{"compound": "CaAu", "space_group": "Cmcm", "method": "r2SCAN+rVV10, from the Fermi surface", "mean plasma energy ħω_p [eV]": 4.94}
{"compound": "LiCaTaS4", "space_group": "Pnma", "method": "r2SCAN", "cell volume per atom [Å³/atom]": 24.4}
{"compound": "ScF3", "space_group": "Pnma", "system": "temperature: 300", "method": "PBEsol", "lattice thermal conductivity along the most conductive direction at 300 K from the Boltzmann transport equation with PBEsol [W/m·K]": 3.96, "directionally averaged isotopically pure lattice thermal conductivity κ_lat at 300 K from the Boltzmann transport equation with the PBEsol functional [W/m·K]": 3.07, "relative contribution of four-phonon processes to the scattering of heat-carrying modes at 300 K, from the Boltzmann transport equation with the PBEsol functional [%]": 13, "Λ50 (PBEsol phonon BTE, 300 K) [nm]": 3.0}
{"compound": "KEuS2", "space_group": "R-3m", "method": "r2SCAN", "cell volume per atom [Å³/atom]": 27.4, "experiment": "volume 26.45 Å³/atom (302 K, diffraction)"}
{"compound": "FeP4", "space_group": "P2_1/c", "method": "PBE, averaged at 300 K", "mean hole effective mass mh* [m0]": 0.81}
{"compound": "Ni3Al7", "space_group": "Im-3m", "method": "PBEsol", "mean linear thermal expansion coefficient at 300 K (full QHA, PBEsol) [ppm/°C]": 11.1, "proportion of the expansion from γ > 0 modes offset by γ < 0 modes at 300 K in PBEsol [%]": 0.0}
{"compound": "RbCuSe", "space_group": "Cmcm", "method": "r2SCAN", "electronic contribution to the dielectric constant from r2SCAN": 4.24}
{"compound": "RbIrO3", "space_group": "Cmcm", "method": "r2SCAN", "crystal density [g/cc]": 7.81, "atomization energy per atom [eV per atom]": 4.44, "DOS at the Fermi level [per eV per atom]": 0.36}
{"compound": "Y2MnH6", "space_group": "Fm-3m", "method": "r2SCAN", "crystal density [g/cc]": 4.77, "atomization energy per atom [eV per atom]": 3.39, "DOS at the Fermi level [per eV per atom]": 0.238}
{"compound": "KSnSb", "space_group": "R3m", "method": "r2SCAN+rVV10", "highest hole effective mass in any crystal direction [m0]": 1.45, "separation ΔE between the top valence band and the next lower band at the hole band edge [eV]": 0.56, "minimum CB to CB+1 separation ΔE_min around the CBM [eV]": 1.13, "minimum splitting between the top two valence bands near the VBM [eV]": 0.43, "heavier-carrier mean m* [m0]": 0.35, "electron vs. hole anisotropy contrast": 24.7}
{"compound": "BaNb2Te4", "space_group": "Pmm2", "method": "r2SCAN+rVV10", "crystal density [g/cc]": 6.42, "energy relative to competing phases [meV per atom]": 145, "atomization energy per atom [eV per atom]": 4.54}
{"compound": "NaLi2PtH3", "space_group": "P4/mmm", "method": "PBEsol, from the Fermi surface", "mean plasma energy ħω_p [eV]": 3.40}
{"compound": "CaCuAs", "space_group": "P63/mmc", "method": "r2SCAN", "crystal density [g/cc]": 4.99, "energy relative to competing phases [meV per atom]": -87, "atomization energy per atom [eV per atom]": 3.90}
{"compound": "LiNbO2F2", "space_group": "C2", "method": "r2SCAN+rVV10", "theoretical energy band gap [eV]": 2.35}
{"compound": "Eu2H3Cl", "space_group": "P-3m1", "method": "r2SCAN", "crystal density [g/cc]": 6.02, "energy relative to competing phases [meV per atom]": 10, "atomization energy per atom [eV per atom]": 3.33}
{"compound": "CHPO", "space_group": "P3m1", "method": "optB86b-vdW", "crystal density [g/cc]": 2.76, "energy relative to competing phases [meV per atom]": 158}
{"compound": "vacancy-ordered double perovskite Cs2PtCl6", "space_group": "Fm-3m", "method": "r2SCAN+rVV10", "crystal density [g/cc]": 4.29, "energy relative to competing phases [meV per atom]": -194, "atomization energy per atom [eV per atom]": 3.32, "experiment": "density 4.197 g/cm³"}
{"compound": "Sc2GeS", "space_group": "I4_1/amd", "method": "r2SCAN", "phonon-limited resistivity at 300 K along the most conductive direction (r2SCAN) [μΩ-cm]": 23.47, "resistivity anisotropy ρ_max/ρ_min (r2SCAN)": 1.13, "Ziman resistivity ρe-ph at T = 77 K (r²SCAN) [μΩ-cm]": 2.30, "r2SCAN phonon-limited TCR at 300 K [% per K]": 0.397, "Drude mean free time of electrons at 300 K from the r2SCAN functional [fs]": 32.3, "unscreened plasma frequency ωp from the r²SCAN functional [eV]": 2.44}
{"compound": "SbAsTe3", "space_group": "P3m1", "method": "HSE06", "theoretical minimum direct energy gap [eV]": 0.57}
{"compound": "LiAsTe2", "space_group": "Cc", "method": "HSE06", "theoretical energy band gap [eV]": 0.64}
{"compound": "Re8RuAl2Si3", "space_group": "P4/mmm", "method": "r2SCAN", "net spin moment [μB/atom]": 0.00}
{"compound": "LiScZrRu", "space_group": "F-43m", "method": "linear response in PBEsol", "electron-phonon coupling strength": 0.42}
{"compound": "AgMoO2(PO4)", "space_group": "C2", "method": "r2SCAN", "crystal density [g/cc]": 4.10, "energy relative to competing phases [meV per atom]": 51, "atomization energy per atom [eV per atom]": 5.08}
{"compound": "In2Ga4O9", "space_group": "P6_3/mcm", "method": "r2SCAN", "net spin moment [μB/atom]": 0.00}
{"compound": "RbLiO", "space_group": "Pnma", "method": "r2SCAN", "dimensionless Fröhlich parameter α (electrons)": 3.22, "electron Fröhlich polaron binding energy E_pol [meV]": 123.3, "ε∞ (polaron model input)": 2.95, "total (electronic + ionic) dielectric constant used for polaron modeling": 10.6, "mean longitudinal optical phonon energy ħω_LO [meV]": 37}
{"compound": "KMn2PSe", "space_group": "I4mm", "method": "r2SCAN+rVV10, averaged at 300 K", "mean hole effective mass mh* [m0]": 0.49}
{"compound": "YAuSi", "space_group": "P6_3/mmc", "method": "r2SCAN", "cell volume per atom [Å³/atom]": 20.7, "experiment": "YAuSi (P63mc): volume 20.03 Å³/atom (diffraction)"}
{"compound": "LiVPO4", "space_group": "P4122", "method": "r2SCAN+U", "cell volume per atom [Å³/atom]": 9.3}
{"compound": "defect chalcopyrite ZnGa2Se4", "space_group": "I-4", "system": "gap: HSE06, wavelength: 2000, thickness: 500", "method": "r2SCAN+rVV10", "theoretical EP at the smallest direct gap [eV]": 7.82}
{"compound": "GeSiCl", "space_group": "P-3m1", "method": "r2SCAN+rVV10", "formation energy [eV per atom]": -0.56}
{"compound": "NaBi3O4Br2", "space_group": "Amm2", "method": "HSE06", "theoretical energy band gap [eV]": 3.20}
{"compound": "sulvanite-type Cu3NbTe4", "method": "r2SCAN+rVV10", "crystal density [g/cc]": 6.40, "energy relative to competing phases [meV per atom]": -77, "atomization energy per atom [eV per atom]": 3.98}